DFT results

We ran SevenNet-l3i5 (machine-learned potential) on the B2 PtAl (110) surface [Pm-3m] (10.9 Å thick film) and found that its surface formation energy is 0.85 J/m2.

When rock salt sodium bromide is calculated with LAK, the calculated E_gap is 5.16 eV. In the lab, it shows a band gap of 7.5 eV (rock-salt, approximate).

When WC-type niobium mononitride [P-6m2] is calculated with PW91, the DOS near EF (about ±0.2 eV) is 0.115 states/eV per atom.

We ran DFT-LDA on a chlorine-on-sulfur substitution (ClS) (site 4 of 5) in W2Mo2S5Se3 [P3m1] (1/15 substitution) (remark: doubtful: it includes the strain energy of another functional's geometry) and found that its substitutional energy is 1.40 eV.

When Pb3CdSn2Te3Se3 [Amm2] is calculated with r²SCAN, the DOS near EF (about ±0.4 eV) is 0.068 states/eV per atom.

We ran GGA-PBEsol on the (11-20) surface of CsLiS [P63/mmc] (6.4 Å film) and found that its surface formation energy is 0.37 J/m2.

When RuPtCu2Al4 [Cmm2] is calculated with PET-OMat-S (machine-learned potential), the formation enthalpy is -0.61 eV per atom.

We ran GGA-PBE on the NbW2 (010) surface [Fmmm] (6.8 Å thick film) and found that its mean nearest-neighbour (NN) spacing is 2.747 Å, its film thickness (nucleus to nucleus) is 4.668 Å and its shortest nearest-neighbor distance is 2.711 Å.

When a neutral indium antisite on the zinc site (InZn) in a sheet of ZIS (vs. pure elements, 28 atoms/cell) is calculated with PET-OMat-S (machine-learned potential), the E_f is -0.45 eV.

When the neutral antimony vacancy (VSb) (next to 4 Ga) in InGa3Sb4 [Amm2] (vs. pure elements, 32 atoms/cell) is calculated with PET-OMat-S (machine-learned potential), the E_f is 2.61 eV.

We ran PBE+D3(BJ) on Al substituting for Ta in 1T-TaSe2 [P-3m1] (under -3% of biaxial strain in the (0001) plane, 11.1% Al) and found that its DOS near EF (about ±0.4 eV) is 0.476 states/eV per atom.

We ran GGA-PBE on the Ba3In2O6 (101) surface [I4/mmm] (4.1 Å thick film) (remark: doubtful: it includes the strain energy of another functional's geometry) and found that its surface formation energy is 0.68 J/m2.

When germanium diselenide [I-42d] is calculated with GGA-PBE, the lattice constant a is 6.070 Å and the c-axis length is 9.652 Å. Measurements on it find a = 5.731, c = 9.691 Å (powder X-ray diffraction).

When a carbon-on-phosphorus substitution (CP) in Nb4As3P [Cm] (1/6 substitution) is calculated with r2SCAN+D3(BJ)-ATM, the DOS near EF (about ±0.4 eV) is 0.297 states/eV per atom.

We ran GGA-PBE on a 2D slab of Ta2Mo2O11 [R-3m] (2-layer stack) and found that its IP is 8.64 eV.

We ran PET-OMat-S (machine-learned potential) on LaAlRu [Imma] and found that its Voigt–Reuss–Hill shear modulus is 35.08 GPa, its aggregate Young's modulus Y (VRH) is 93.38 GPa, its highest Γ-point phonon frequency of the simulation cell is 266.0 cm^-1, its Hill-averaged Poisson ratio is 0.331, its speed of sound (longitudinal, polycrystalline) is 4.355 km s⁻¹ and its vt (polycrystal) is 2.190 km s⁻¹.

When beta-quartz germania is calculated with GGA-PBE, the density ρ is 3.441 g/cm3, the lattice constant a is 5.426 Å and the c-axis length is 5.941 Å. In experiments on GeO2 (rutile, P42/mnm), the density is 6.2777 g/cm³ (298 K, X-ray density).

We ran GGA-PBE on the Ga2PBi (11-20) surface [R3m] (6.3 Å thick film) and found that its mean nearest-neighbour (NN) spacing is 2.485 Å, its film thickness (nucleus to nucleus) is 5.099 Å and its shortest nearest-neighbor distance is 2.363 Å.

We ran GGA-PBEsol on the FeCoNi (010) surface [Imm2] (7.0 Å thick film) and found that its mean nearest-neighbour (NN) spacing is 2.426 Å, its film thickness (nucleus to nucleus) is 5.227 Å and its shortest nearest-neighbor distance is 2.413 Å.

When the Sc3InN4 (100) surface [I4/mmm] (4.5 Å thick film) is calculated with AM05 (remark: doubtful: it includes the strain energy of another functional's geometry), the surface formation energy is 1.14 J/m2.

When a cadmium-on-sodium substitution (CdNa) in NaNCO [R3m] (1/8 substitution) is calculated with r²SCAN, the lattice constant a is 3.611 Å, the c-axis length is 15.11 Å, the average distance from the dopant site to its 6 nearest neighbors is 2.606 Å and the relative variation of the volume per atom is 3.102 %.

We ran GGA-PBE on the lithium niobate-type zinc metagermanate (11-20) surface (5.1 Å thick film) and found that its IP is 6.77 eV.

We ran SevenNet-0+D3(BJ) (machine-learned potential) on HfZrTi2S8 [P2/m] and found that its formation enthalpy is -1.51 eV per atom.

When Ga4AlIn3N8 [R-3m] is calculated with GGA-PBE, the electron effective mass is 0.30 m0.